Simulation summary

## magnesium zinc oxide MgZn2O3 (space group #164), (10-10) surface plane, slab thickness = 10.4 Å
HSE06 results
calculated smallest valence-to-conduction band gap at the same k-point: 1.349 eV
observed: MgZn2O3 (alloy, P63mc): band gap 3.99 eV (film, optical transmission)

## Au-Ag compound Au8Ag (space group #139), (110) surface plane, slab thickness = 12.2 Å
HSE06 results
E_vac − E_F: 4.94 eV

## Hf6TiN7 (space group I4/mmm)
MACE-MPA-0 (machine-learned potential) results
G_VRH: 131.8 GPa
Young's modulus (Voigt–Reuss–Hill average): 341.8 GPa
elastic stiffness c11: 453.6 GPa
elastic stiffness c12: 222.2 GPa
elastic stiffness c13: 166.9 GPa
elastic stiffness c33: 500.6 GPa

## Al4Ba2Si3Ge (space group #21), Sb_Si (5-fold site), on 1 of 9 sublattice sites
rev-vdW-DF2 results
density of states within about 0.4 eV of the Fermi energy: 0.366 states/eV per atom

## SrIr2In2 (space group P4/nmm), (100) surface, 9.0 Å film
PET-MAD-S 1.6 (machine-learned potential) results
surface energy: 0.84 J m-2

## β′-Mg9Si5, Sb_Mg (11-fold site), on 1 of 18 sublattice sites
r2SCAN results
energy of substitution: 1.57 eV

## lithium barium strontium oxide Li4BaSrO4 (space group #12)
WC results
remark: doubtful
hole effective mass (harmonic mean over directions): 1.434 m_0

## Zr-Ir-Zn compound ZrIr2Zn (space group #225), Pd_Ir, on 1 of 16 sublattice sites
HSE06 results
energy of substitution: 0.30 eV

## Ga3PAs2 (space group #6), neutral V_As (site 4 of 4), 24-atom host supercell, chemical potentials taken from the elemental phases
PBEsol+D3(BJ) results
formation enthalpy: 3.02 eV

## hafnium arsenide HfAs (space group #160)
optB88-vdW results
density of states within about 0.4 eV of the Fermi energy: 0.286 states/eV per atom

## calcium scandium palladium arsenide Ca2ScPd3As4 (space group #115), Zr_Sc, on 1 of 4 sublattice sites
r2SCAN results
density of states within about 0.4 eV of the Fermi energy: 0.345 states/eV per atom

## Sc4AsSe4(110) surface (space group #87), slab thickness = 12.0 Å
PBEsol results
calculated energy band gap: 0.00 eV

## Ta2TiSiC4 (space group P3m1), Sc substituting for Ta (site 1 of 2), 1 in 8
r2SCAN+SOC results
density of states within about 0.4 eV of the Fermi energy: 0.264 states/eV per atom

## Ge9Si5 (space group Cm), P substituting for Si (site 2 of 5), 1 in 15
HSE06 results
calculated maximum gap around the Fermi energy: 0.965 eV
calculated ε(lowest unoccupied) − ε(highest occupied): 0.000 eV

## Y-Sc-Ga compound YScGa, (100) thin film, thickness ≈ 8 Å, indices referred to the ordered cell
PBEsol results
E_vac − E_F: 3.92 eV

## LiLuF4 (space group I41/a), (101) surface, 9.2 Å film
PBEsol results
calculated smallest valence-to-conduction band gap at the same k-point: 6.422 eV
observed: bulk LiLuF4 (scheelite, I41/a): band gap 11.0 eV